* Ag$_2$LiPb (space group Fm$\bar{3}$m, no. 225): PET-MAD-S 1.6 (machine-learned potential) V/N 20 A^3/atom
* AlGaNP (space group P3m1, no. 156), under biaxial strain of -3% in the (0001) plane: PET-OMat-S+D3(BJ) (machine-learned potential) V/N 14 A^3/atom
* N$_2$OSi$_2$ (space group Cmc2$_1$, no. 36): PBEsol V/N 12 A^3/atom; vs experiment: volume = 11.81 Å³/atom (diffraction)
* CuAu-I-type GaAs$_{0.5}$Sb$_{0.5}$, [001] axis strained uniaxially by +0.5%: PBEsol V/N 26 A^3/atom
* O$_2$Te (space group P2$_1$2$_1$2$_1$, no. 19): PBEsol V/N 15 A^3/atom; vs experiment: volume = 15.23 Å³/atom (diffraction)
* O$_6$Si$_2$Sn (space group C222, no. 21): PET-MAD-S 1.6 (machine-learned potential) V/N 16 A^3/atom
* Pb$_3$Y (space group Pm$\bar{3}$m, no. 221), under 10 GPa pressure: PET-OMAD-S (machine-learned potential) V/N 24 A^3/atom; vs experiment: Pb3Y (Pm-3m) at ambient pressure: volume = 28.05 Å³/atom (diffraction)
* BaPbO3 (space group Imma), started as C2/m: MACE-MPA-0 (machine-learned potential) V/N 16 A^3/atom; vs experiment: volume = 15.44 Å³/atom (diffraction)
* N$_2$TeTh$_2$ (space group I4/mmm, no. 139): PBEsol V/N 21 A^3/atom; vs experiment: volume = 21.81 Å³/atom (diffraction)
* In5P2As3 (space group Imm2), -0.75% biaxial strain in the (010) plane: r2SCAN V/N 27 A^3/atom
* BaCa$_2$O$_{12}$SrTi$_4$ (space group I4/mmm, no. 139): r2SCAN V/N 12 A^3/atom
* ordered Hf$_{0.25}$Zr$_{0.75}$O$_2$ (space group Pmm2, no. 25), under biaxial strain of +1% in the (010) plane: SevenNet-l3i5 (machine-learned potential) V/N 12 A^3/atom
* B2 TiRu (space group Pm-3m): PET-OMat-S (machine-learned potential) V/N 15 A^3/atom; vs experiment: volume = 14.42 Å³/atom (diffraction)
* O$_6$Sr$_2$TiV (space group P4/mmm, no. 123), under biaxial strain of -0.8% in the (100) plane: PBE V/N 12 A^3/atom
* GeSiO4 (space group Imm2): PBEsol V/N 19 A^3/atom
* ordered Cd$_{0.5}$Hg$_{0.5}$Br$_2$ (space group P$\bar{4}$m2, no. 115), under biaxial strain of +2% in the (001) plane: PBE+D3(BJ) V/N 33 A^3/atom
* Ba2CdOsO6 (space group Fm-3m), at 3 GPa: MACE-MPA-0 (machine-learned potential) V/N 15 A^3/atom
* CoMnNi$_6$ (space group Pmm2, no. 25), [001] axis strained uniaxially by +3%: MEAM (force field) V/N 11 A^3/atom
* 15R-ZnS (space group R3m): MACE-MPA-0 (machine-learned potential) V/N 20 A^3/atom; vs experiment: volume = 19.85 Å³/atom (15-layer polytype, diffraction)
* ordered In$_{0.5}$Ga$_{0.5}$O (space group P6$_3$/mmc, no. 194): PBE+D4 V/N 13 A^3/atom
* CuPb$_3$Zr$_5$ (space group P6$_3$/mcm, no. 193): r2SCAN V/N 22 A^3/atom
* VN (space group P63/mmc): PET-OMat-S (machine-learned potential) V/N 9 A^3/atom; vs experiment: VN (Fm-3m): volume = 8.82 Å³/atom (293 K, diffraction)
* ordered InP$_{0.5}$Sb$_{0.5}$ (space group P3m1, no. 156): PBEsol V/N 30 A^3/atom
* stannite Cu$_2$HgSiTe$_4$, under biaxial strain of -1.2% in the (001) plane: PBEsol V/N 27 A^3/atom
* ordered In$_{0.5}$Ga$_{0.5}$N (space group P$\bar{6}$m2, no. 187): GFN1-xTB (tight binding) V/N 15 A^3/atom
* α-GaLiO$_2$: PBE+D3(BJ) V/N 9 A^3/atom; vs experiment: GaLiO2 (Pna21): volume = 10.75 Å³/atom (diffraction)
* Sr2TiRuO6 (space group I4/m), -1.5% uniaxial strain along [001]: r2SCAN V/N 12 A^3/atom
* ordered Ge$_{0.4}$Si$_{0.6}$ (space group R$\bar{3}$m, no. 166): PBEsol V/N 21 A^3/atom
* ordered Sn$_{0.25}$Ge$_{0.375}$Si$_{0.375}$ (space group P3m1, no. 156): LDA V/N 23 A^3/atom
* thortveitite-type Cd$_2$O$_7$V$_2$: r2SCAN V/N 14 A^3/atom; vs experiment: Cd2O7V2 (P-1): volume = 12.79 Å³/atom (296 K, diffraction)
* Ag$_2$BiIn$_2$ (space group Cm, no. 8): PET-OMAD-S (machine-learned potential) (remark: doubtful: it relaxed to a cell whose proportions differ from the given one's by over 8%) V/N 23 A^3/atom
* CoO$_2$Pt delafossite: SevenNet-l3i5 (machine-learned potential) V/N 11 A^3/atom